| Compound | Symmetry | System | Functional | Remark | Result | experimental value |
|---|---|---|---|---|---|---|
| BaPbSn2F8 | C2/m, no. 12 | - | LDA | doubtful: it includes the strain energy of another functional's geometry | E_form -2.8 eV atom⁻¹ | - |
| V2CO2 | I-4m2, no. 119 | 2D sheet, 2 layers | PBE+D3(BJ) | - | WF 5.3 eV | - |
| HfZrTaSe6 | P312 | - | LDA | - | computed E_gap 0.0 eV | - |
| Hf4ZrN5 | Immm, no. 71 | - | r²SCAN | - | N(E) within ~0.2 eV of EF 0.288 states/eV per atom | - |
| Ga6As2PSb3 | P31m, no. 157 | - | PBE | - | V/N 26 Å³ per atom | - |
| CdHgS2 | P3m1, no. 156 | (11-20) facet, 4.2 Å film | PBE | - | computed E_gap 1.9 eV | - |
| zinc-blende SiGe | F-43m | - | r²SCAN | - | polycrystalline P-wave velocity 6.620 km/s; shear sound speed (polycrystalline) 4.039 km/s; elastic-constant Debye temperature TD 478.3 K | - |
| Ta2W3Mo2 | Fmm2, no. 42 | - | PBEsol | - | N(E) within ~0.4 eV of EF 0.520 states/eV per atom | - |
| Fe3Al | Fm-3m | - | PBE | - | N(E) within ~0.4 eV of EF 0.964 states/eV per atom; near-EF spin polarization -33.81 %; maximum atom-resolved spin moment 2.397 μ_B | ordered moment 1.46 μB (D03, for Fe, 298 K, A site, neutron diffraction) |
| BiSbSe2S | R3m | - | PET-OMat-S+D3(BJ) (machine-learned potential) | - | VRH shear modulus G 16.81 GPa; modulus of elasticity (Hill average) 43.14 GPa; stiffness matrix element C11 69.09 GPa; stiffness matrix element C12 23.89 GPa; stiffness matrix element C13 22.42 GPa; stiffness matrix element C33 37.48 GPa | - |
| CoFe | Pm-3m, no. 221 | - | PBEsol | - | magnetization M 2.2 μ_B/atom | saturation moment per atom 2.35 μB (CsCl type (B2), atomically ordered) |
| LiCa2Mg | Fm-3m, no. 225 | (110) facet, 11.2 Å film | PBE | - | mean nearest-neighbour (NN) spacing 3.323 angstrom; slab thickness between the outermost nuclei 8.272 angstrom; shortest interatomic contact 3.312 angstrom | - |
| Cd4Mg2S3Se3 | P-3m1 | I substituting for S (next to 6 Mg), 1 in 9 | PBE | - | N(E) within ~0.4 eV of EF 0.055 states/eV per atom | - |
| BN | P-6m2, no. 187 | - | GW (G₀W₀@PBE) | - | computed E_gap 6.1 eV | optical gap 6.04 eV (deep-UV cryogenic micro-photoluminescence of the exciton) |
| Hf2ZrTiN4 | C2/m, no. 12 | - | PBEsol | - | N(E) within ~0.2 eV of EF 0.356 states/eV per atom; VRH shear modulus G 167.0 GPa; modulus of elasticity (Hill average) 416.2 GPa; Poisson's ratio (Voigt–Reuss–Hill average) 0.246; polycrystalline P-wave velocity 6.913 km/s; shear sound speed (polycrystalline) 4.013 km/s | - |
| C40 VSi2 | - | - | PET-OMat-S (machine-learned potential) | - | E_form -0.5 eV atom⁻¹ | formation enthalpy -122.2 kJ/mol (hexagonal, 298 K) |